| Formula | Symmetry | Case | Functional | Remark | VBM depth below vacuum [eV] | experiment |
|---|---|---|---|---|---|---|
| Ag₂ClBr (100) | Fmm2 | film thickness 5.6 Å | AM05 | - | 5.9 | - |
| Mg₂Pb₂Se₃Te (010) | P1 | film thickness 8.3 Å | DFT (PBEsol) | - | 4.9 | - |
| Ba₃IrC₃N₃ (0001) | P6₃/m | film thickness 5.7 Å | HSE06 hybrid DFT | - | 2.1 | - |
| Rb₂KOCl (110) | Cmcm | film thickness 11.8 Å | HSE12s | - | 2.8 | - |
| TiSnS3Se | Cm | sheet, 1 layer | r2SCAN meta-GGA | doubtful | 6.4 | - |
| beta-RbSiH₃ (100) | - | film thickness 13.8 Å | HISS+SOC | - | 5.2 | - |
| cesium thallium arsenide (Cs₂TlAs) | P2₁/m | (010) surface, film thickness 7.5 Å | TASK | - | 1.9 | - |
| cadmium mercury sulfide (CdHg₄S₅) | Cm | (010) surface, film thickness 6.2 Å | HSEsol | - | 6.2 | - |
| DyAsO4 | I41/amd | (110) surface, 5.0 Å film | DFT (PBEsol) | doubtful: the cell isn't fully relaxed | 6.1 | - |
| ScAgTe2 | P-421m | (001) surface, 4.6 Å film | HSE06 hybrid DFT | - | 6.2 | - |
| La2Ti2O7 | - | (110) film, about 12 Å thick (on the ordered crystal's own axes), with Se for the outermost O | HSE06 hybrid DFT | - | 6.9 | - |
| AsS2 | - | sheet | HSE06 hybrid DFT | - | 6.1 | - |
| mercury zinc sulfide (HgZn₂S₃) | P2₁ | (110) surface, film thickness 7.6 Å | r2SCAN meta-GGA | - | 6.3 | - |
| orthorhombic LaYO₃ (100) | - | film thickness 12.1 Å | DFT (PBEsol) | - | 5.2 | - |
| Ga₄NP₂As (11-20) | P3m1 | film thickness 9.3 Å | HLE17 | doubtful: the cells may differ in a second way, such as a distortion that only some of them made, so their differences needn't come from the stated change | 6.2 | - |
| SnSiGe₂ (010) | Pmc2₁ | H-passivated thin film, t = 21.3 Å | TASK | - | 4.2 | - |
| EuHBr (100) | P4/nmm | film thickness 10.1 Å | HSE06 hybrid DFT | - | 3.7 | - |
| strontium tin oxide (SrSnO₃) | R-3c | (11-20) surface, film thickness 5.8 Å | r2SCAN+D3(BJ)-ATM | - | 5.8 | SrSnO3 (Pnma): ionisation energy 7.923 eV (film, 11 nm, in situ UPS) |
| Mg2Pb3S4Se | R-3m | (11-20) surface, 8.0 Å film | DFT (PBEsol) | doubtful: the cells may differ in a second way, such as a distortion that only some of them made, so their differences needn't come from the stated change | 5.0 | - |
| AlP | P42/mnm | (001) surface, 3.9 Å film | r2SCAN meta-GGA | - | 6.2 | - |
| HfVO4 | P2/c | (010) surface, 10.2 Å film | HSE06 hybrid DFT | - | 7.0 | - |
| Pb₃Sn₂Se₂Te₃ (100) | C2/m | film thickness 19.1 Å | DFT-LDA | - | 4.6 | - |
| Ba₂PN₃ (001) | P-1 | film thickness 12.5 Å | DFT-LDA | - | 2.9 | - |
| In₂SeS (110) | Pmn2₁ | film thickness 3.8 Å | PBEsol+D3(BJ) | - | 5.7 | - |